gadolinium orthoferrite (GdFeO3)
functional: vdW-DF2
spin magnetic moment μ_S on the gadolinium atom: 6.80 μ_B
spin magnetic moment μ_S on the iron atom: 2.43 μ_B

GdScS3 (Pnma)
functional: HSEsol
spin magnetic moment μ_S on the gadolinium atom: 6.99 μ_B

Ca4GdO(BO3)3 (Cm)
functional: PBEsol
spin magnetic moment μ_S on the gadolinium atom: 6.76 μ_B

C15 GdFe2 (Fd-3m)
functional: B3LYP
spin magnetic moment μ_S on the gadolinium atom: 7.70 μ_B
spin magnetic moment μ_S on the iron atom: 2.80 μ_B

B2 GdRh
functional: BEEF-vdW
spin magnetic moment μ_S on the gadolinium atom: 6.97 μ_B
spin magnetic moment μ_S on the rhodium atom: 0.10 μ_B

GdPt (Pnma)
functional: optB86b-vdW
spin magnetic moment μ_S on the gadolinium atom: 6.96 μ_B

orthorhombic gadolinium orthoaluminate
functional: r2SCAN+D3
spin magnetic moment μ_S on the gadolinium atom: 6.86 μ_B
measured: ordered moment = 6.1 μB (for Gd, below 0.83 of the Néel temperature, neutron diffraction)

GdNi (Cmcm)
functional: vdW-DF3-opt2
spin magnetic moment μ_S on the gadolinium atom: 6.97 μ_B
spin magnetic moment μ_S on the nickel atom: 0.03 μ_B
measured: ordered moment = 0.12 μB (for Ni, roughly, spin and orbital parts together, opposite to the Gd moments, at 25 K, by x-ray magnetic circular dichroism, on a polycrystal)

C15 GdAl2
functional: r2SCAN0
spin magnetic moment μ_S on the gadolinium atom: 7.36 μ_B

GdB6 (gadolinium hexaboride) (Pm-3m)
functional: optB88-vdW
spin magnetic moment μ_S on the gadolinium atom: 6.75 μ_B
measured: ordered moment = 6.9 μB (for Gd, neutron diffraction)

orthorhombic gadolinium manganite
functional: revPBE
spin magnetic moment μ_S on the gadolinium atom: 6.79 μ_B
spin magnetic moment μ_S on the manganese atom: 3.17 μ_B